Calculated properties

B2AsP (space group I-42d); HSE06; theoretical minimum direct energy gap 2.05 eV
WTe2 (space group P63/mmc, #194); HSE06+D3; theoretical minimum direct energy gap 1.35 eV; theoretical density 10.57 g/cm3; formation energy with respect to competing phases -120 meV per atom [experiment: WTe2 (orthorhombic, Pmn21): density = 9.43 g/cm³ (298 K)]
Ag3Bi5I12 (space group R3, #146); HSE06; theoretical minimum direct energy gap 2.13 eV
InAlI4 (space group I-4, #82); HSE06; theoretical minimum direct energy gap 3.90 eV
LaOBr (space group P4/nmm); r²SCAN+D3; theoretical minimum direct energy gap 4.22 eV [experiment: band gap = 5.35 eV (powder, diffuse reflectance)]
AgScSe2 (space group P-3m1, #164); r²SCAN+rVV10; theoretical minimum direct energy gap 1.43 eV
AsClF4 (space group Imm2, #44); HSE06; theoretical minimum direct energy gap 5.71 eV
Ag2WS4 (space group I-42m, #121); r²SCAN; theoretical minimum direct energy gap 1.84 eV